| crystal | symmetry | system | theory | remark | calculated Eg [eV] | measured |
|---|---|---|---|---|---|---|
| MgPbCdZnTe4 | P2/m | constrained to the MgPbCdSnTe4 lattice | BLYP | - | 0.0 | - |
| Pb2SeTe | Pmm2 | - | hybrid DFT (HSE06) | - | 0.9 | PbSe0.5Te0.5 (alloy, Fm-3m): band gap 0.3 eV (300 K, optical gap) |
| LaPtAs | I41md | under biaxial strain of +3% in the (110) plane | HSE03 | - | 0.0 | - |
| CoAl4 | R-3m | - | hybrid DFT (HSE06) | - | 0.0 | - |
| YPdCu4 | R3m | - | hybrid DFT (HSE06) | - | 0.0 | - |
| GaBNP | Pmc21 | -3.6% [100] uniaxial strain, lateral dimensions fixed | hybrid DFT (HSE06) | - | 1.2 | - |
| Ga2AlAsSe2S | Cm | - | TASK | - | 2.0 | - |
| Al2AsSb | R3m | +1% axial strain in the [11-20] direction | MGGAC | - | 1.6 | - |
| InGaPSb | P3m1 | under biaxial strain of -3% in the (0001) plane, other dimensions fixed | hybrid DFT (HSE06) | - | 0.0 | - |
| Na2CsNbO4 | I-42m | under biaxial strain of -3% in the (001) plane, other dimensions fixed | DFT-LDA | - | 4.0 | - |
| ZnB2O4 | Cccm | - | hybrid DFT (HSE06) | - | 5.5 | - |
| CoTe | P63/mmc | constrained to the CrTe lattice | DFT (PBEsol) | - | 0.0 | - |
| CsAg2RhF6 | R-3 | +1.6% [11-20] uniaxial strain, lateral dimensions fixed | DFT (r2SCAN) | - | 2.2 | - |
| GdHAt2 | P63/mmc | - | HSE06+D3(BJ) | - | 2.8 | - |
| Mo2ReSSe5 | Cm | under biaxial strain of -2.4% in the (001) plane | HSE06+D3(BJ) | - | 0.0 | - |
| Au2Ga2Te3Se | C2 | -1.2% biaxial strain in the (001) plane | DFT (r2SCAN) | - | 0.0 | - |
| BaNbCuAs2 | I-4m2 | - | r2SCAN-L | - | 0.0 | - |
| TlAl3P4 | P3m1 | - | rSCAN | - | 1.2 | - |
| InS | R3m | constrained to the InSe lattice | vdW-DF2 | - | 0.0 | unstrained InS (orthorhombic, Pnnm): band gap 1.9 eV |
| RbFe2As2 | I4/mmm | - | DFT (PBEsol) | - | 0.0 | band gap 0 eV (a metal, no gap) |
| NiCuAl | Imma | constrained to the TiCuAl lattice | SOGGA | - | 0.0 | - |
| CuInSn | P2/m | - | optB86b-vdW | - | 0.0 | - |
| NbSnSSe3 | P3m1 | - | HSE06+D3(BJ) | - | 0.0 | - |
| HfV2PtS8 | C2/m | - | hybrid DFT (HSE06) | doubtful | 0.2 | - |